DFT results

## cubic CsMgF$_{3}$ [Pm$\bar{3}$m, #221]
GGA-PBEsol results
remark: without LO-TO splitting
top zone-centre optical mode: 305 cm⁻¹

## WS$_{2}$, 2D form
WC results
remark: without LO-TO splitting
top zone-centre optical mode: 436 cm⁻¹

## Lu2GaAlO6 [R3]
GGA-PBEsol results
remark: without LO-TO splitting
top zone-centre optical mode: 669 cm⁻¹

## orthorhombic LuHf$_{2}$NbO$_{8}$ [Cmm2, #35]
MACE-MPA-0 (machine-learned potential) results
remark: without LO-TO splitting
top zone-centre optical mode: 759 cm⁻¹

## trigonal W$_{2}$SSe$_{3}$ [P3m1, #156]
PBE+D3(BJ) results
remark: without LO-TO splitting
top zone-centre optical mode: 412 cm⁻¹

## tetragonal BiCuSeO [P4/nmm, #129], at 10 GPa
PET-OMat-S (machine-learned potential) results
remark: without LO-TO splitting
top zone-centre optical mode: 458 cm⁻¹

## tetragonal HgCd$_{2}$SeTe$_{2}$ [I$\bar{4}$m2, #119], on the lattice of HgZn2SeTe2
PBEsol+D3(BJ) results
remark: without LO-TO splitting
top zone-centre optical mode: 239 cm⁻¹

## MoSSe, sheet
MACE-MPA-0 (machine-learned potential) results
remark: without LO-TO splitting
top zone-centre optical mode: 410 cm⁻¹

## trigonal InAlNSb [P3m1, #156], -2% uniaxial strain along [0001]
PET-OMat-S (machine-learned potential) results
remark: without LO-TO splitting
top zone-centre optical mode: 655 cm⁻¹

## B3 AlAs
GGA-PBE results
remark: without LO-TO splitting
top zone-centre optical mode: 346 cm⁻¹
measured: highest zone-centre phonon = 363 cm⁻¹ (zinc blende, Raman)

## monoclinic PtAg$_{2}$NiSi$_{4}$ [Pm, #6]
MACE-MPA-0 (machine-learned potential) results
remark: without LO-TO splitting
top zone-centre optical mode: 351 cm⁻¹

## cubic perovskite BaMoO$_{3}$ [Pm$\bar{3}$m, #221], at 10 GPa
PET-MAD-S 1.6 (machine-learned potential) results
remark: without LO-TO splitting
top zone-centre optical mode: 603 cm⁻¹

## Ga [Cmce]
MACE-MPA-0 (machine-learned potential) results
remark: without LO-TO splitting
top zone-centre optical mode: 197 cm⁻¹
measured: highest zone-centre phonon = 246 cm⁻¹ (Raman scattering)

## trigonal MgIn$_{2}$HfO$_{6}$ [P$\bar{3}$m1, #164]
MACE-MPA-0 (machine-learned potential) results
remark: without LO-TO splitting
top zone-centre optical mode: 582 cm⁻¹

## cubic GeOSe [P2$_{1}$3, #198]
GGA-PBEsol results
remark: without LO-TO splitting
top zone-centre optical mode: 414 cm⁻¹

## tetragonal Sr$_{2}$ZrHfO$_{6}$ [P4mm, #99]
GGA-PBEsol results
remark: without LO-TO splitting
top zone-centre optical mode: 792 cm⁻¹

## trigonal PbMg$_{2}$S$_{2}$Se [P3m1, #156]
PET-MAD-S 1.6 (machine-learned potential) results
remark: without LO-TO splitting
top zone-centre optical mode: 352 cm⁻¹

## trigonal MgBe$_{2}$P$_{2}$ [P$\bar{3}$m1, #164], on the lattice of MgBe2As2
PET-OMat-S (machine-learned potential) results
remark: without LO-TO splitting
top zone-centre optical mode: 471 cm⁻¹

## soda niter (NaNO$_{3}$)
PBE+D3 results
remark: without LO-TO splitting
top zone-centre optical mode: 1347 cm⁻¹
measured: NaNO3 (R-3c): highest zone-centre phonon = 1384 cm⁻¹ (powder, film, micro-Raman)

## tetragonal In$_{3}$PAs$_{2}$ [I$\bar{4}$m2, #119]
LAK results
remark: without LO-TO splitting
top zone-centre optical mode: 303 cm⁻¹

## rhombohedral GeSb$_{2}$S$_{2}$Te$_{2}$ [R3m, #160], +2% biaxial strain in the (0001) plane
rVV10 results
remark: without LO-TO splitting
top zone-centre optical mode: 213 cm⁻¹

## monoclinic PdNiGeSi [Pm, #6]
PET-OMat-S (machine-learned potential) results
remark: without LO-TO splitting
top zone-centre optical mode: 364 cm⁻¹

## hexagonal MoP [P$\bar{6}$m2, #187]
GGA-PBEsol results
remark: without LO-TO splitting
top zone-centre optical mode: 411 cm⁻¹
measured: highest zone-centre phonon = 409 cm⁻¹ (single crystal, Raman at room temperature)

## rhombohedral CdZnO$_{2}$ [R3m, #160], +2% biaxial strain in the (0001) plane
PET-OMat-S (machine-learned potential) results
remark: without LO-TO splitting
top zone-centre optical mode: 500 cm⁻¹